Simulation summary

MnPd [P4/mmm, No. 123] by revTPSS → volume per atom 14.2 Å³ per atom; vs measured: volume = 14.84 Å³/atom (diffraction)
NaPF6 [Fm-3m] by r2SCAN meta-GGA → volume per atom 14.6 Å³ per atom; vs measured: volume = 13.79 Å³/atom (diffraction)
Li3CaGa2 [C2/m] by r2SCAN meta-GGA → volume per atom 19.3 Å³ per atom
Cd3TeS2 [Fdd2, No. 43] by HSE06 hybrid DFT → volume per atom 28.4 Å³ per atom
K3BAs2 [C2/c, No. 15] by r2SCAN meta-GGA → volume per atom 31.0 Å³ per atom
SrPt2O6 [P-31m, No. 162] by r2SCAN meta-GGA → volume per atom 14.1 Å³ per atom
Li2SnTe3 [Cc] by r2SCAN meta-GGA → volume per atom 32.9 Å³ per atom
Sr4V4O11 [Pm, No. 6] by r²SCAN+U+rVV10 → volume per atom 12.3 Å³ per atom
LiCaGe2 [Pnma, No. 62] by r2SCAN meta-GGA → volume per atom 20.9 Å³ per atom; vs measured: volume = 21.35 Å³/atom (diffraction)
ZnPdSeO6 [P-31c, No. 163] by r²SCAN+rVV10 → volume per atom 10.3 Å³ per atom
Sr6P3N [R-3, No. 148] by r2SCAN meta-GGA → volume per atom 31.7 Å³ per atom
MgIrF6 [R-3, No. 148] by r2SCAN meta-GGA → volume per atom 12.5 Å³ per atom
Tl2BaO2 [R-3m, No. 166] by r2SCAN meta-GGA → volume per atom 25.1 Å³ per atom
LiLaBi2 [P4/nmm] by r2SCAN meta-GGA → volume per atom 28.8 Å³ per atom
Cu2MoO4 [Fddd, No. 70] by r²SCAN+U → volume per atom 16.2 Å³ per atom
LiSiBO4 [I-4, No. 82] by r²SCAN+rVV10 → volume per atom 9.3 Å³ per atom; vs measured: volume = 9.29 Å³/atom (diffraction)
SrCuBi [P63/mmc, No. 194] by r2SCAN meta-GGA → volume per atom 27.7 Å³ per atom
Bi2Ge3Se6 [R-3m, No. 166] by rev-vdW-DF2 → volume per atom 25.5 Å³ per atom
InSiSe3 [P-31m, No. 162] by r2SCAN meta-GGA → volume per atom 26.2 Å³ per atom
Ge4Sb2Te7 [R-3m] by r²SCAN+rVV10 → volume per atom 28.7 Å³ per atom
AsTe [Fm-3m, No. 225] by r2SCAN meta-GGA → volume per atom 25.7 Å³ per atom
TbPt3Zn2 [P63/mmc, No. 194] by r2SCAN meta-GGA → volume per atom 16.9 Å³ per atom
KRuP [P4/nmm, No. 129] by r²SCAN+rVV10 → volume per atom 27.1 Å³ per atom
SrCa2Ti2O7 [I4/mmm, No. 139] by r2SCAN meta-GGA → volume per atom 12.2 Å³ per atom